Q: What does PET-OMAD-S (machine-learned potential) give for Sc4PdCu2Ga in R-3m ((11-20) in-plane biaxial strain of +0.5%)?
A: The cell volume per atom is 17.3 Å³ per atom.

Q: What does PET-MAD-S 1.6 (machine-learned potential) give for Ba2ZnAsBi in P2_1/m ((010) in-plane biaxial strain of -2%)?
A: The cell volume per atom is 35.2 Å³ per atom.

Q: What does MS-PBEl give for LaY4 in Cmmm?
A: The cell volume per atom is 34.4 Å³ per atom.

Task: estimate the DFT-HSE06 result for Zn2Si in Fm-3m.
Answer: cell volume per atom 17.1 Å³ per atom

Task: estimate the DFT (LDA) result for Sn3GeSi8 in Cm.
Answer: cell volume per atom 24.3 Å³ per atom

Task: estimate the PET-OMat-S (machine-learned potential) result for chalcopyrite CdGeAs2 ((110) in-plane biaxial strain of -1.5%).
Answer: cell volume per atom 25.9 Å³ per atom

Q: What does r2SCAN+D3(BJ) give for VTiSe3Te in Cm?
A: The cell volume per atom is 22.6 Å³ per atom.

Task: estimate the optB86b-vdW result for In3P2Sb in I4/mmm (under an applied pressure of 3 GPa).
Answer: cell volume per atom 22.6 Å³ per atom

Task: estimate the Stillinger-Weber (force field) result for CdHg2S2Se in R3m ((0001) in-plane biaxial strain of -2.25%).
Answer: cell volume per atom 25.2 Å³ per atom

Q: What does rev-vdW-DF2 give for WTi2Se6 in P-6m2?
A: The cell volume per atom is 21.9 Å³ per atom.

Q: What does rMS-RPBEl give for Pt2Au3 in R-3m (under an applied pressure of 8 GPa)?
A: The cell volume per atom is 15.6 Å³ per atom.

Task: estimate the OFR2 result for YTi2N3 in I4/mmm.
Answer: cell volume per atom 11.1 Å³ per atom

Q: What does DFT-PBEsol give for VW in Cmmm?
A: The cell volume per atom is 14.4 Å³ per atom.

Q: What does WC give for K2PdF3Br in Amm2?
A: The cell volume per atom is 20.2 Å³ per atom.

Task: estimate the DFT-r2SCAN result for ordered Ge0.5Sn0.25Si0.25P in I-4.
Answer: cell volume per atom 21.0 Å³ per atom

Task: estimate the DFT-PBEsol result for BaAs in P63/mmc.
Answer: cell volume per atom 34.0 Å³ per atom

Q: What does r2SCAN+D3(BJ) give for TiTeSe2 in Pm (uniaxial [100] strain of +1.2%)?
A: The cell volume per atom is 23.3 Å³ per atom.

Q: What does vdW-DF2 give for Ga2BNAs2 in P3m1?
A: The cell volume per atom is 17.6 Å³ per atom.

Task: estimate the DFT-PBEsol result for Al7P2As3Bi2 in R3m ((0001) in-plane biaxial strain of -0.8%).
Answer: cell volume per atom 24.1 Å³ per atom

Task: estimate the r2SCAN+D3(BJ) result for TeO2 in P-421m (remark: doubtful).
Answer: cell volume per atom 16.9 Å³ per atom
Experimentally, TeO2 (P41212) has a volume of 14.66 Å³/atom (diffraction).

Q: What does DFT-r2SCAN give for Pt5PbP in P4/mmm ((110) in-plane biaxial strain of +1.2%)?
A: The cell volume per atom is 16.7 Å³ per atom.

Task: estimate the DFT-PBEsol result for AuSnBi in P-43m.
Answer: cell volume per atom 26.5 Å³ per atom

Task: estimate the DFT-HSE06 result for Sc2AsTe in R-3m (uniaxial [11-20] strain of +2%).
Answer: cell volume per atom 22.9 Å³ per atom

Task: estimate the PET-OMat-S (machine-learned potential) result for ordered In0.6Ga0.4Sb0.8As0.2 in I-4m2.
Answer: cell volume per atom 32.5 Å³ per atom

Task: estimate the DFT-r2SCAN result for LaZnAl2Si in I4mm.
Answer: cell volume per atom 19.4 Å³ per atom

Task: estimate the DFT-PBEsol result for TaIrCo4 in F-43m (-1.5% biaxial strain in the (001) plane).
Answer: cell volume per atom 11.7 Å³ per atom

Q: What does DFT-r2SCAN give for AlWN3 in Pmc2_1?
A: The cell volume per atom is 12.5 Å³ per atom.

Q: What does DFT-PBEsol give for Zr2CoNi in Amm2 (uniaxial [001] strain of -2%)?
A: The cell volume per atom is 15.9 Å³ per atom.

Q: What does DFT-PBEsol give for Si6S5 in C2/m?
A: The cell volume per atom is 20.2 Å³ per atom.

Q: What does DFT-PBEsol give for NiAu5 in C2/m?
A: The cell volume per atom is 15.9 Å³ per atom.

Task: estimate the DFT-PBEsol result for Ta3Mn5Co3Zn in P3m1.
Answer: cell volume per atom 12.2 Å³ per atom

Q: What does PET-OMAD-S+D3(BJ) (machine-learned potential) give for PdN2F14 in I4/m?
A: The cell volume per atom is 13.2 Å³ per atom.